Computed values

Q: What does LDA give for Sc<sub>6</sub>GeS<sub>5</sub> (C2/m, #12) (compare: mixture)?
A: The computed band gap in LDA is 0.00 eV.

Q: What does PBEsol give for Nb<sub>7</sub>Ni<sub>6</sub> (R-3m, #166)?
A: The shear modulus is 92 GPa and the Young's modulus is 242 GPa.

As measured, BiPO4 (P21/c) has a band gap of 3.92 eV (powder, diffuse reflectance).
Q: What does r2SCAN give for hexagonal BiPO4 (P3121)?
A: The computed band gap is 4.94 eV.

In the lab, Ni2GeO4 (Fd-3m) shows a bulk modulus of 203 GPa.
Q: What does r2SCAN+U+rVV10 give for spinel Ni<sub>2</sub>GeO<sub>4</sub>?
A: The bulk modulus is 213 GPa.